Simulation summary

At the r2SCAN level, Sb substituting for Te (site 4 of 4) in a sheet of Ga3Te2Se (25% Sb) (remark: doubtful) shows a work function φ of 5.13 eV.
At the HSE06@PBE level, the wurtzite OZn (10-10) surface (space group P6_3mc) (film thickness 11.4 Å) shows an IP of 7.24 eV. As measured, the (10-10) surface of OZn (P63mc) has an ionisation energy of 7.82 eV ((10-10) face).